Calculated properties

| Compound | Space group | Case | experimental value | Functional | Remark | Result |
|---|---|---|---|---|---|---|
| AlH3 | R-3c | +1% biaxial strain in the (10-10) plane | - | MACE-MPA-0 (machine-learned potential) | - | E_strain 0.665 meV/atom; avg. in-plane stress (+ = tension) 1.169 GPa |
| CdHgSe2 | P-4m2 | - | - | MS2 | doubtful: it includes the strain energy of another functional's geometry | formation energy referenced to the F-43m phases of HgSe and CdSe 4.500 meV/atom |
| Al2CuNi | P4/mmm | - | - | DFT-PBE | - | cell volume per atom 13 Å³ per atom |
| SeTe3Zn4 | P-43m | - | - | HSE06@PBE | - | calculated VBM–CBM gap 2.0 eV |
| AuCaSb | P63/mmc | - | volume 23.85 Å³/atom (diffraction) | DFT-PBEsol | - | cell volume per atom 25 Å³ per atom |
| BaPb3Se4 | Pm-3m | - | - | DFT-PBE | - | cell volume per atom 32 Å³ per atom |
| β-cristobalite silica | I-42d | (001) plane strained biaxially by +3% | unstrained SiO2 (P3221): volume 13.03 Å³/atom (diffraction) | DFT-PBEsol | - | cell volume per atom 16 Å³ per atom |
| Mo3W | P2/m | - | - | LDA (VWN) | - | mean density of states in a window of roughly ±0.2 eV centred on EF 0.589 states/eV per atom; mean Fermi speed 7.227 10⁵ m/s |